First-principles data

Ge-fresnoite (TiBa2Ge2O8) (P4bm) by r²SCAN+rVV10 -> ρ 4.88 g/cc, E_hull (compound itself excluded from the hull) 25 meV per atom, crystal binding energy relative to isolated atoms 5.84 eV/atom [measured: density = 4.89 g/cm³ (fresnoite type, powder, X-ray)]
Mg3Pt (P63/mmc) by DFT (r2SCAN) -> formation energy -0.60 eV/atom [measured: Mg3Pt (P63cm): formation enthalpy = -215.6 kJ/mol (powder, 298 K, solution calorimetry)]
VP2O7 (C2/c) by DFT (PBE) -> maximum local magnetic moment 0.66 μB, magnetization 0.00 T, energy gain of the FM state over the most stable alternative spin configuration -2 meV per magnetic atom
OsBaRb2O6 (R-3) by DFT (r2SCAN) -> formation energy -1.79 eV/atom
Ni2CeSb2 (I4/mmm) by DFT (PBEsol) -> log10 of the Kondo temperature TK in K -0.4, Ce 4f⁰ weight in the Kondo model 1 %, mean 4f hybridization function Δ(E) between EF − 3 eV and EF 71 meV
Cu3Mg2SrAs3 (P4/nmm) by hybrid DFT (HSE06) -> volume 18.6 Å^3/atom
TaI3Br2 (P-62c) by optB86b-vdW -> formation energy -0.56 eV/atom
NiK2O2 (I4/mmm) by r²SCAN+rVV10 -> formation energy -1.35 eV/atom
Cu2CdGeS4 (I-42m) by DFT (PBE) -> volume 20.4 Å^3/atom [measured: Cu2CdGeS4 (Pmn21): volume = 19.85 Å³/atom (diffraction)]
FeCsSiO4 (F-43m) by DFT (PBE) -> ρ 3.49 g/cc, E_hull (compound itself excluded from the hull) 15 meV per atom, crystal binding energy relative to isolated atoms 5.31 eV/atom
MnCrO4 (P-1) by r²SCAN+U (remark: the magnetic order is undecided) -> maximum local magnetic moment 2.67 μB, magnetization 1.04 T, spin polarization ratio at the Fermi energy (absolute value) 100 %, energy gain of the FM state over the most stable alternative spin configuration 1 meV per magnetic atom [measured: Mn0.5Cr0.5O2 (alloy, orthorhombically distorted rutile, CaCl2 type, Pnnm): saturation moment per atom = 0.107 μB]
Tm8Rh3Ir5 (Pm-3m), element: H by DFT (r2SCAN) -> average binding energy per inserted H atom 0.26 eV
Mn4AsF5 (C2) by r²SCAN+U -> total magnetic moment per atom 0.00 μ_B/atom
FeHfH3 (Cmcm) by DFT (r2SCAN) -> compression modulus 162 GPa
Na3MnFe2O6 (P-1) by r²SCAN+U -> calculated direct band gap 1.38 eV
Ge3B4O8Te4 (I-4) by DFT (PBE) -> formation energy -1.47 eV/atom
CsVSe2 (P-1) by DFT (r2SCAN) -> ρ 4.09 g/cc, E_hull (compound itself excluded from the hull) 33 meV per atom, crystal binding energy relative to isolated atoms 3.81 eV/atom
N2S3O (Cc) by r²SCAN+D4 -> formation energy 0.13 eV/atom
PdNb3B6 (Pmmn) by DFT (r2SCAN) -> total magnetic moment per atom 0.00 μ_B/atom
RhAcTe (P2_13) by r²SCAN+rVV10 -> shear modulus of elasticity 21.6 GPa, Young's modulus E 59.4 GPa
VBaO3 (I4/mcm) by r²SCAN+U -> ρ 6.30 g/cc
KTlMnCl6 (Pc) by r²SCAN+rVV10 -> ρ 3.61 g/cc, E_hull (compound itself excluded from the hull) 88 meV per atom, crystal binding energy relative to isolated atoms 3.08 eV/atom
CsH (Cmcm) by r²SCAN+rVV10 -> total magnetic moment per atom 0.00 μ_B/atom
ZrSe3 (P2_1/m) by DFT (PBE) -> total magnetic moment per atom 0.00 μ_B/atom